First-principles data

| compound | symmetry | system | theory | remark | result | lab value |
|---|---|---|---|---|---|---|
| Cu2LuO4 | I41/a | Cd substitutional on Cu, 1 out of 8 | DFT-PBEsol | - | DOS near E_F (about ±0.4 eV) 0.344 states/eV per atom; spin polarisation near the Fermi level 21.62 %; total magnetic moment per cell 2.553 μB; largest on-site spin moment 0.344 μB | - |
| TiAuAl | P-6m2 | (11-20) surface, 10.9 Å film | DFT-HSE06 | - | calculated band gap E_g 0.00 eV | - |
| Al6CuRu2 | C2/m | (100) face, 12.5 Å slab | MACE-MPA-0 (machine-learned potential) | - | E_surf 1.38 J m⁻² | - |
| CrMo2WN4 | P-6m2 | (11-20) face, 4.2 Å slab | DFT-HSE06 | doubtful: it includes the strain energy of another functional's geometry | E_surf 2.57 J m⁻² | - |
| thallium arsenic selenide | R3m | neutral antisite Se on the As sublattice, 28 atoms per supercell, pure elements as reference | rev-vdW-DF2 | doubtful: it includes the strain energy of another functional's geometry | defect formation enthalpy ΔH_f 1.02 eV | - |
| Mo3Si4Ge2 | C2 | - | MACE-MPA-0 (machine-learned potential) | - | incompressibility 221 GPa | - |
| Cu4La3P4 | Immm | neutral P monovacancy (5-fold site), supercell size: 33 atoms | DFT-r2SCAN | - | DOS near E_F (about ±0.4 eV) 0.405 states/eV per atom | - |
| Al2AsSb | Amm2 | (010) face, 8.1 Å slab | N12-SX | - | work function Φ 4.45 eV | - |
| InSc2Y3N6 | C2/m | - | DFT-PBEsol | doubtful | conduction-band effective mass 0.30 m0 | - |
| SrHg3 | P63/mmc | (0001) surface, 5.1 Å film | DFT-PBEsol | - | E_surf 0.55 J m⁻² | - |
| TaLaSr2O6 | P21/c | neutral antisite Ta on the La sublattice, 40 atoms per supercell, pure elements as reference | DFT-PBEsol | - | defect formation enthalpy ΔH_f 3.65 eV | - |
| FePt2Ni5 | Cmmm | - | DFT-r2SCAN | - | lattice constant a 7.284 Å; cell parameter along the b axis 7.310 Å; lattice parameter c 3.625 Å | - |
| Co2Fe7 | P-3m1 | (0001) face, 7.3 Å slab | DFT-PBEsol | - | work function Φ 4.04 eV | - |
| Cd4HgSe5 | R3m | (11-20) surface, 8.6 Å film | DFT-r2SCAN | - | electron affinity (EA) 4.37 eV | - |
| ZnAu4Ge | Fddd | (010) face, 8.9 Å slab | DFT-r2SCAN | doubtful: it includes the strain energy of another functional's geometry | E_surf 0.81 J m⁻² | - |
| CuAgF3 | Pnma | (001) face, 5.5 Å slab | DFT-r2SCAN | doubtful | E_surf 0.34 J m⁻² | - |
| Au2Zr | I4/mmm | Pd substitutional on Au, 1 out of 18 | PET-OMAD-S (machine-learned potential) | - | substitution energy -0.49 eV | - |
| Pt3Se4Te2 | - | V substituting for Pt (next to 3 Se and 3 Te) in a sheet, 1 in 9 | DFT-PBEsol | - | total magnetic moment per cell 1 μB; largest on-site spin moment 1.086 μB | - |
| WV2O6 | P42/mnm | Cr substituting for W, 1 in 4 | DFT-r2SCAN | - | lattice constant a 4.600 Å; lattice parameter c 8.773 Å; ⟨d⟩ from the doped site to its 6 NNs 1.984 Å; lattice volume change on a per-atom basis -1.958 % | - |
| Sc2RhGa8 | Cmmm | - | DFT (LDA) | - | DOS near E_F (about ±0.4 eV) 0.341 states/eV per atom | - |
| Rh2CaGe2 | I4/mmm | neutral Ge monovacancy, supercell size: 25 atoms | DFT-r2SCAN | - | DOS near E_F (about ±0.4 eV) 0.405 states/eV per atom | - |
| GaNi2Mg | P4/mmm | (110) face, 4.1 Å slab | r2SCAN+rVV10 | - | work function Φ 4.33 eV | - |
| ferroelectric lithium niobate | R3c | P substitutional on O, 1 out of 24 | DFT-r2SCAN | - | calculated largest spacing between adjacent energy levels near the Fermi level 1.121 eV; calculated energy separation between the highest filled and lowest empty states 1.084 eV | undoped LiNbO3 (R3c): optical gap 3.91 eV (UV absorption edge at an absorption coefficient of 20 cm-1) |
| NpSi3 | P4/mmm | neutral Si monovacancy (site 2 of 2), supercell size: 32 atoms | DFT (LDA) | - | DOS near E_F (about ±0.4 eV) 1.304 states/eV per atom; spin polarisation near the Fermi level 1.44 %; largest on-site spin moment 2.284 μB | - |
| strontium stannate | Imma | Ru substitutional on Sn, 1 out of 6 | DFT-PBEsol | - | lattice constant a 5.671 Å; cell parameter along the b axis 8.009 Å; lattice parameter c 5.741 Å; ⟨d⟩ from the doped site to its 6 NNs 2.007 Å; lattice volume change on a per-atom basis -1.498 % | - |
| MoCs2OF5 | I4mm | (100) face, 12.9 Å slab | DFT (LDA) | - | magnetization M 0.11 μ_B/atom | - |
| BiSbSTe2 | Cm | freestanding sheet, 2L | rSCAN | doubtful | valence band maximum below the vacuum level 4.64 eV | - |
| Pb2SnTeO4Br2 | Amm2 | - | DFT-r2SCAN | - | average volume per atom 20.4 Å3/atom | - |
| Li3K2I5 | C2/m | neutral Li monovacancy (6-fold site), 30 atoms per supercell, pure elements as reference | PET-OMat-S (machine-learned potential) | - | defect formation enthalpy ΔH_f 2.35 eV | - |
| CuScB | Cmcm | - | DFT-r2SCAN | - | DOS near E_F (about ±0.2 eV) 0.326 states/eV per atom | - |
| zinc aluminate spinel | - | Co substitutional on Zn, 1 out of 4 | DFT-PBEsol | - | total magnetic moment per cell 3 μB; largest on-site spin moment 2.413 μB | - |
| Cd2SnO4 | C2/m | - | r2SCAN+rVV10 | - | formation energy per atom -1.52 eV per atom | - |